Formula	Symmetry	Theory	Bulk modulus B0 [GPa]	measured
CaAl2Si2As2	R-3m	r2SCAN	73	-
FeSbO4	P21/c	r²SCAN+U	201	-
Ti3Pt2AuO	Fd-3m	PBEsol	211	-
Al3B4	R-3m	LDA	167	-
TbFeO3	R3c	r²SCAN+U	152	TbFeO3 (orthorhombic perovskite, Pnma): bulk modulus 181 GPa (powder, synchrotron XRD in diamond anvil cell)
KCuZn12	Fm-3c	r2SCAN	80	-
Zn3Al2Si7Se4	P-4m2	r2SCAN	75	-
SrHoNiH5	Pbcm	r2SCAN	64	-
Zn2CoGa3O8	R-3m	r2SCAN	204	-
CaSn(BO3)2	R-3	r2SCAN	129	-
Ti5B4C3	P-3m1	r2SCAN	257	-
Sc8O	P-3m1	r2SCAN	68	-
CaAg2O4	I41/a	r2SCAN	111	-
La2Nd2O5	C2/m	r2SCAN	108	-
Sn2SbAs	R-3m	PBEsol	66	-
LiTe3	Im-3m	r²SCAN+rVV10	46	-